Computed values

DFT-HSE06 gives CaPtN (P4$_{2}$/mmc) an average DOS within approximately ±0.2 eV of the Fermi level of 0.254 states/eV per atom.
HSE06+D3(BJ) predicts that Sn$_{3}$TeS$_{3}$Se$_{2}$ (P3m1) has a cell volume per atom of 24 Å3/atom.
vdW-DF2 predicts that BaSrMg (Imma) (lattice parameters set to BaCaMg values) has an average DOS within approximately ±0.2 eV of the Fermi level of 1.236 states/eV per atom.
DFT-PBEsol gives CsRb2RhF6 (R-3) a K$_{0}$ of 30 GPa.
DFT-PBEsol predicts that Sc$_{2}$InAl$_{2}$N$_{5}$ (C2/m) has an ε$_{∞}$ (isotropic average) of 7.871 and a zero-frequency electronic refractive index (directional average) of 2.805.
DFT-HSE06 predicts that KTaF6 (Fm-3m) has a calculated E$_{g}$^dir of 8.691 eV.
mBEEF gives beta-wolfram ((001) biaxial strain, ε$_{∥}$ = +1.5%, ε$_{⊥}$ = 0) a calculated bandgap energy of 0.0 eV. As measured, unstrained W (β, Pm-3n) has a band gap of 0 eV (a metal, no gap).
DFT-PBEsol gives LuFCl$_{2}$ (C2/c) (at p = 16 GPa) a frequency of the lowest Γ-point optical mode (negative values denote imaginary frequencies) of 101.4 cm-1, an ε$_{∞}$ (isotropic average) of 4.032 and a zero-frequency electronic refractive index (directional average) of 2.008.
DFT-PBEsol predicts that BaWAs$_{3}$ (C2/m) (at p = 3 GPa) has a cell volume per atom of 26 Å3/atom.
DFT-PBEsol predicts that tetragonal yttrium dicarbide (-1% uniaxial deformation along [110]) has an average DOS within approximately ±0.2 eV of the Fermi level of 0.253 states/eV per atom, a mean Fermi velocity ⟨v$_{F}$⟩ of 9.364 10⁵ m/s, an energy relative to the unstrained structure of 0.968 meV atom⁻¹ and a tension-positive uniaxial stress of -2.334 GPa.
SCAN0 predicts that KLiZrF6 (P312) has a cell volume per atom of 16 Å3/atom.
GW (G₀W₀@HSE06) gives GaAlBP$_{3}$ (P3m1) a calculated bandgap energy of 1.9 eV.
Stillinger-Weber (force field) predicts that CdHg$_{2}$ZnS$_{4}$ (Amm2) has a Voigt–Reuss–Hill shear modulus of 27.25 GPa, a Hill-averaged Young's modulus of 71.98 GPa, a maximum zone-centre phonon frequency ω$_{max}$ of the modelled cell of 417.0 cm-1, a ν$_{H}$ of 0.321, a polycrystalline longitudinal elastic wave velocity v$_{l}$ of 4.078 km s⁻¹ and a polycrystalline transverse sound velocity of 2.096 km s⁻¹.
rVV10 gives SrO$_{4}$Br$_{2}$ (Ccce) a frequency of the lowest Γ-point optical mode (negative values denote imaginary frequencies) of 69.87 cm-1.
DFT-r2SCAN gives ordered Sn$_{0.1}$Ge$_{0.3}$Si$_{0.6}$ (Imm2) (remark: without LO-TO splitting) an ω$_{max}$(Γ) of 481 cm-1.
DFT-r2SCAN gives Al$_{2}$Ru (Pmmm) a cell volume per atom of 14 Å3/atom.
DFT-PBEsol predicts that ordered Al$_{0.8}$Ga$_{0.2}$N (Immm) (under biaxial strain of -3.6% in the (001) plane) (remark: without LO-TO splitting) has an ω$_{max}$(Γ) of 801 cm-1.
WC gives Sc$_{2}$ZnAg (Fm-3m) an average DOS within approximately ±0.2 eV of the Fermi level of 0.915 states/eV per atom and a mean Fermi velocity ⟨v$_{F}$⟩ of 3.644 10⁵ m/s.
DFT-PBEsol predicts that CaAgIn (I4/mmm) has a K$_{0}$ of 46 GPa.
N12 predicts that LaPtSn$_{3}$ (I4mm) has a formation energy per atom of -0.7 eV atom⁻¹.
GFN1-xTB (tight binding) gives GeSiC2 (P-6m2) (at 1.5 GPa) (remark: doubtful: it relaxed to a cell whose proportions differ from the given one's by over 8%) a cell volume per atom of 17 Å3/atom.
TASK predicts that MgCdHg$_{3}$Se$_{5}$ (R3m) has an orientationally averaged effective hole mass (harmonic average) of 0.179 m0.
PET-MAD-S 1.6+D3(BJ) (machine-learned potential) predicts that chalcopyrite silver thioaluminate has a cell volume per atom of 21 Å3/atom. In experiments on it, the volume is 20.80 Å³/atom (diffraction).
DFT-HSE06 gives ZnHg$_{4}$S$_{2}$Te$_{3}$ (R3m) a calculated bandgap energy of 0.0 eV.
WC gives Nb$_{6}$ReAl (Pm-3) an average DOS within approximately ±0.2 eV of the Fermi level of 0.683 states/eV per atom.
DFT-PBEsol gives Ti3Rh2Pd (P4/mmm) a formation energy per atom of -0.7 eV atom⁻¹.
DFT-PBEsol gives Fe$_{5}$Co (Cmmm) a net spin moment of 2.3 μB/atom.
DFT (LDA) gives BaCa$_{2}$Bi$_{2}$ (P-3m1) a calculated bandgap energy of 1.1 eV.
PET-MAD-S 1.6 (machine-learned potential) gives GaAl$_{3}$N$_{3}$P (Cm) (under biaxial strain of +3% in the (010) plane) a cell volume per atom of 13 Å3/atom.
DD-RSH-CAM gives lanthanum sulfoiodide (LaSI) (R-3m) a calculated bandgap energy of 4.1 eV.
DSH predicts that TeAsI (P3m1) has a calculated bandgap energy of 1.4 eV.
DFT-PBEsol predicts that CdZn$_{2}$Te$_{3}$ (Cc) has a formation energy per atom of -0.4 eV atom⁻¹.